At the PBEsol level, ordered CdS0.75Te0.25 [P3m1] (biaxial ε_∥ = -1.2%, (0001) plane) shows a lattice constant a of 4.184 Å, a lattice constant c of 14.04 Å, a density of 5.255 g/cm³, a mean distance to the nearest neighbour of 2.550 Å, a shortest distance from Cd to its first shell of neighbours of 2.502 Å and a longest distance from Cd to its first shell of neighbours of 2.801 Å. According to PBEsol, Ge2N2O [Cmc21] (-0.5% biaxial strain in the (001) plane) has a lattice constant a of 9.299 Å, a lattice constant b of 5.756 Å, a lattice constant c of 5.133 Å, a density of 4.576 g/cm³, a mean distance to the nearest neighbour of 1.790 Å and a shortest distance from O to its first shell of neighbours of 1.766 Å. Experimentally, Ge2N2O (Cmc21) has a = 9.312, b = 5.755, c = 5.105 Å (time-of-flight neutron diffraction, on the paper's own axes). According to PBEsol, Hf2VRh intermetallic [P4/mmm] (P4/mmm ordered phase, 67% dissimilar pairs) has a lattice constant a of 3.242 Å, a lattice constant c of 6.474 Å, a density of 12.46 g/cm³ and a mean distance to the nearest neighbour of 2.806 Å. According to PBEsol, TiSi2NbC4 [P3m1] (biaxial ε_∥ = -2.4%, (0001) plane) has a lattice constant a of 3.103 Å, a lattice constant c of 10.98 Å, a density of 4.442 g/cm³, a mean distance to the nearest neighbour of 1.919 Å, a shortest distance from Nb to its first shell of neighbours of 2.031 Å and a longest distance from Nb to its first shell of neighbours of 2.138 Å. According to PBEsol, Cd3Hg2Se5 [I-4m2] (-2.4% biaxial strain in the (110) plane) has a lattice constant a of 4.362 Å, a lattice constant c of 29.64 Å, a density of 6.685 g/cm³, a mean distance to the nearest neighbour of 2.633 Å, a shortest distance from Se to its first shell of neighbours of 2.628 Å and a longest distance from Se to its first shell of neighbours of 2.649 Å. According to PBE+U, Li2EuTa2O7 (lithium europium tantalum oxide) [I4/mmm] has a lattice constant a of 3.979 Å and a lattice constant c of 18.49 Å. At the PBE level, ordered Ta0.5Nb0.5C [P-6m2] (biaxial ε_∥ = +0.75%, (0001) plane) shows a lattice constant a of 3.078 Å, a lattice constant c of 11.48 Å, a density of 10.51 g/cm³, a mean distance to the nearest neighbour of 2.280 Å, a shortest distance from Ta to its first shell of neighbours of 2.277 Å and a longest distance from Ta to its first shell of neighbours of 2.287 Å. At the PBE+D3(BJ) level, NbWO4 (niobium tungsten oxide) [Cm] shows a lattice constant a of 9.972 Å, a lattice constant b of 2.890 Å, a lattice constant c of 5.028 Å, a density of 7.928 g/cm³, a mean distance to the nearest neighbour of 2.034 Å and a β of the conventional cell of 99.90 °. According to PBEsol, HfTa2TiSi4 [Pmmm] (at 10 GPa) has a lattice constant a of 3.552 Å, a lattice constant b of 4.428 Å, a lattice constant c of 7.449 Å, a density of 9.931 g/cm³ and a mean distance to the nearest neighbour of 2.554 Å. At the rev-vdW-DF2 level, WReS4 [P-6m2] (at 1 GPa) shows a lattice constant a of 3.164 Å, a lattice constant c of 12.06 Å, a density of 7.913 g/cm³, a mean distance to the nearest neighbour of 2.409 Å, a shortest distance from W to its first shell of neighbours of 2.415 Å and a longest distance from W to its first shell of neighbours of 2.415 Å. According to PBE, MoFe4BSi [Cmc21] has a lattice constant a of 10.29 Å, a lattice constant b of 7.951 Å and a lattice constant c of 7.600 Å. According to PBE, Sn2Pb3Si3 (tin lead silicide) [Pm] has a lattice constant a of 7.631 Å, a lattice constant b of 3.975 Å, a lattice constant c of 8.395 Å, a density of 6.151 g/cm³, a mean distance to the nearest neighbour of 2.599 Å and a β of the conventional cell of 90.15 °. At the PBE+U level, RbCr3F10 (rubidium chromium fluoride) [Pmma] shows a lattice constant a of 7.675 Å, a lattice constant b of 7.498 Å and a lattice constant c of 6.503 Å. At the rev-vdW-DF2 level, SnPb3O4 [I4mm] (+1.2% biaxial strain in the (001) plane) shows a lattice constant a of 5.695 Å, a lattice constant c of 9.834 Å, a density of 8.374 g/cm³, a mean distance to the nearest neighbour of 2.276 Å, a shortest distance from O to its first shell of neighbours of 2.225 Å and a longest distance from O to its first shell of neighbours of 2.366 Å. At the PBE+U level, Gd3Ni4Si4 (gadolinium nickel silicide) [Immm] shows a lattice constant a of 4.077 Å, a lattice constant b of 6.598 Å and a lattice constant c of 13.44 Å. At the PBE+D3(BJ) level, SnGeGaSb3Te8 [Pm] shows a lattice constant a of 7.252 Å, a lattice constant b of 4.161 Å, a lattice constant c of 13.64 Å, a density of 6.753 g/cm³, a mean distance to the nearest neighbour of 2.920 Å and a β of the conventional cell of 100.1 °. At the PBE level, Sc2Ta2GaAs (scandium tantalum gallium arsenide) [F222] shows a lattice constant a of 5.282 Å, a lattice constant b of 8.913 Å, a lattice constant c of 9.314 Å, a density of 9.036 g/cm³, a mean distance to the nearest neighbour of 2.730 Å and a shortest distance from As to its first shell of neighbours of 2.641 Å. At the PBEsol level, SiO2 [Ima2] shows a lattice constant a of 9.878 Å, a lattice constant b of 8.571 Å, a lattice constant c of 5.123 Å, a density of 1.840 g/cm³, a mean distance to the nearest neighbour of 1.615 Å and a shortest distance from O to its first shell of neighbours of 1.609 Å. When SiO2 (hexagonal quartz-like) is measured, the density is 2.65 g/cm³. At the PBEsol level, Sr2ZrTiO6 (strontium zirconium titanium oxide) [P4/mmm] shows a lattice constant a of 4.030 Å, a lattice constant c of 7.998 Å, a density of 5.246 g/cm³, a mean distance to the nearest neighbour of 2.134 Å and a shortest distance from Ti to another atom of 1.912 Å. At the PBEsol level, B2 CoFe [Pm-3m] (at 3 GPa) shows a lattice constant a of 2.799 Å, a density of 8.695 g/cm³, a mean distance to the nearest neighbour of 2.424 Å, a shortest distance from Co to its first shell of neighbours of 2.424 Å, a longest distance from Co to its first shell of neighbours of 2.424 Å and a change in volume of -1.315 %. In the lab, CoFe (wairauite, Pm-3m) at ambient pressure shows a = 2.856 Å and a density of 8.2 g/cm³. At the PBE level, Au3Ag3Sn2 intermetallic [Amm2] (biaxial ε_∥ = -3.6%, (001) plane) shows a lattice constant a of 4.906 Å, a lattice constant b of 5.770 Å, a lattice constant c of 10.90 Å, a density of 12.40 g/cm³, a mean distance to the nearest neighbour of 2.877 Å and a shortest distance from Au to its first shell of neighbours of 2.876 Å. According to PBE, CaFeOS [Cmc21] (at 4 GPa) has a lattice constant a of 3.699 Å, a lattice constant b of 6.420 Å, a lattice constant c of 10.80 Å, a density of 3.730 g/cm³, a mean distance to the nearest neighbour of 2.054 Å and a shortest distance from S to its first shell of neighbours of 2.233 Å. According to r2SCAN, Co2NiSi6 [I4/mmm] has a lattice constant a of 3.765 Å, a lattice constant c of 15.98 Å, a density of 5.059 g/cm³ and a mean distance to the nearest neighbour of 2.293 Å. At the r2SCAN level, ordered Zr0.25Ti0.75Si2 [Amm2] (+0.75% uniaxial strain parallel to [100]) shows a lattice constant a of 7.230 Å, a lattice constant b of 3.567 Å, a lattice constant c of 13.87 Å, a density of 4.267 g/cm³, a mean distance to the nearest neighbour of 2.509 Å and a shortest distance from Si to its first shell of neighbours of 2.362 Å.